First-principles data

Sc3BPb in Pm-3m by r²SCAN (remark: without LO-TO splitting) → ω_max(Γ) 474 cm-1
SnSi3 in #115, uniaxial [110] strain of +2.25%, laterally clamped by revPBE (remark: without LO-TO splitting) → ω_max(Γ) 425 cm-1
AlInGa2O6 in #146 by MACE-MPA-0 (machine-learned potential) (remark: without LO-TO splitting) → ω_max(Γ) 644 cm-1
Ti2S3Se in #156 by GFN1-xTB (tight binding) (remark: doubtful: it relaxed to a cell whose proportions differ from the given one's by over 8%; without LO-TO splitting) → ω_max(Γ) 344 cm-1
Hg5S2Se2Te in #119 by PET-OMAD-S+D3(BJ) (machine-learned potential) (remark: without LO-TO splitting) → ω_max(Γ) 258 cm-1
OsFe5Pt2 in #65 by MACE-MPA-0 (machine-learned potential) (remark: without LO-TO splitting) → ω_max(Γ) 211 cm-1
Ga2AsBi in #115, -0.75% biaxial strain parallel to (110) by AM05 (remark: without LO-TO splitting) → ω_max(Γ) 229 cm-1
In3AlPSb3 in #25 by PET-OMAD-S (machine-learned potential) (remark: without LO-TO splitting) → ω_max(Γ) 315 cm-1
FeNi7 in #12 by EAM (force field) (remark: without LO-TO splitting) → ω_max(Γ) 318 cm-1
HgZnSe2 in #166 by PET-MAD-S 1.6 (machine-learned potential) (remark: without LO-TO splitting) → ω_max(Γ) 163 cm-1
HfTiN2 in #129 by PBE (remark: without LO-TO splitting) → ω_max(Γ) 609 cm-1
Ba2LaTaO6 in #25, under 2 GPa by PBEsol (remark: without LO-TO splitting) → ω_max(Γ) 794 cm-1
zinc-blende cadmium telluride in #216, +0.5% strain applied along the [111] axis by bond-order (force field) (remark: without LO-TO splitting) → ω_max(Γ) 184 cm-1 [experimental value: unstrained CdTe (F-43m): highest zone-centre phonon 141 cm⁻¹ (Raman scattering)]
FeTeSe in #31 by PBEsol (remark: without LO-TO splitting) → ω_max(Γ) 295 cm-1
tetragonal silicon disulfide by LDA (remark: without LO-TO splitting) → ω_max(Γ) 548 cm-1 [experimental value: SiS2 (bulk chain structure of edge-sharing tetrahedra, Ibam): highest zone-centre phonon 630 cm⁻¹ (Raman)]
ReTcO6 in #123 by PET-OMat-S (machine-learned potential) (remark: without LO-TO splitting) → ω_max(Γ) 848 cm-1
KAg2PS4 in #121 by PBE (remark: without LO-TO splitting) → ω_max(Γ) 497 cm-1
Ta2NbCN2 in #6 by MACE-MPA-0 (machine-learned potential) (remark: without LO-TO splitting) → ω_max(Γ) 566 cm-1
GeSnO3 in Amm2 by MACE-MPA-0 (machine-learned potential) (remark: without LO-TO splitting) → ω_max(Γ) 671 cm-1
Nb5C6 in #193 by PET-OMat-S (machine-learned potential) (remark: without LO-TO splitting) → ω_max(Γ) 678 cm-1
NaCl-type gallium(III) nitride by GFN1-xTB (tight binding) (remark: without LO-TO splitting) → ω_max(Γ) 93 cm-1 [experimental value: GaN (F-43m): highest zone-centre phonon 552 cm⁻¹]
SnZnSe2 in #123 by LDA (remark: without LO-TO splitting) → ω_max(Γ) 133 cm-1
MgZnSe2 in #156, +1% strain applied along the [1-100] axis by PBE (remark: without LO-TO splitting) → ω_max(Γ) 281 cm-1
PbZnSeTe in #160, lattice parameters set to CdZnSeTe values by LDA (remark: without LO-TO splitting) → ω_max(Γ) 250 cm-1